{"compound": "B20 MnSi", "system": "+0.5% uniaxial strain parallel to [001]", "method": "EV93", "net moment [μB/atom]": 0.5, "measured": "unstrained MnSi (P213): saturation moment per atom 0.2 μB (magnetization measurement)"}
{"compound": "ordered Ca₀.₅Sr₀.₅Sc₂O₄", "space_group": "P-31m, no. 162", "method": "SCAN+rVV10", "volume [Å³/atom]": 16}
{"compound": "ordered MgS₀.₂₅Te₀.₇₅", "space_group": "P3m1, no. 156", "method": "GGA-PBEsol", "remark": "without LO-TO splitting", "top optical phonon [cm-1]": 363}
{"compound": "Ba3Ag2P4", "space_group": "C2/m", "method": "WC", "remark": "doubtful: it includes the strain energy of another functional's geometry", "energy of formation [eV/atom]": -0.8}
{"compound": "C8H6Br2N2", "space_group": "Pca21", "method": "r2SCAN+D3(BJ)", "energy of formation [eV/atom]": -0.1}
{"compound": "PdTe5", "space_group": "C2/m", "system": "-2% biaxial strain in the (001) plane", "method": "WC", "density of states within about 0.2 eV of the Fermi level [states/eV per atom]": 0.216}
{"compound": "PtTiHfS₆", "space_group": "Cm, no. 8", "method": "r2SCAN+rVV10", "mean distance from the Ti site to its 6 nearest neighbours [Å]": 2.438}
{"compound": "LaKTe₄", "space_group": "P4/nbm, no. 125", "method": "LDA+U", "volume [Å³/atom]": 33}
{"compound": "BI₃", "space_group": "P6₃/m, no. 176", "method": "HSE06+D3", "remark": "doubtful: two programs disagree under rev-vdW-DF2", "volume [Å³/atom]": 44, "measured": "volume 38.48 Å³/atom (diffraction)"}
{"compound": "ordered Au₂Te₀.₅Se₂.₅", "space_group": "I4/m, no. 87", "method": "BEEF-vdW", "refractive index at 589 nm": 2.048, "extinction coefficient at 193 nm": 1.190}
{"compound": "SnHgNa₂Cl₆", "space_group": "R3, no. 146", "method": "DD-r2SCANH", "calculated band gap [eV]": 3.2}
{"compound": "Zn₁₂Mn", "space_group": "Im-3, no. 204", "method": "r2SCAN+rVV10", "volume [Å³/atom]": 15}
{"compound": "BiSnTe₃", "space_group": "P2₁/m, no. 11", "method": "r2SCAN meta-GGA", "density of states within about 0.2 eV of the Fermi level [states/eV per atom]": 0.411}
{"compound": "TiAlO3", "space_group": "R3m", "method": "r2SCAN meta-GGA", "energy of formation [eV/atom]": -2.8}
{"compound": "Cr₂Ba₃O₈", "space_group": "R-3m, no. 166", "method": "HSE06 hybrid DFT", "remark": "doubtful: the run may have ended in a false, metastable or unconverged electronic or spin state", "calculated band gap [eV]": 0.0}
{"compound": "SnMnNa₂S₄", "space_group": "I-4, no. 82", "method": "DD-PBE0", "net moment [μB/atom]": 0.0}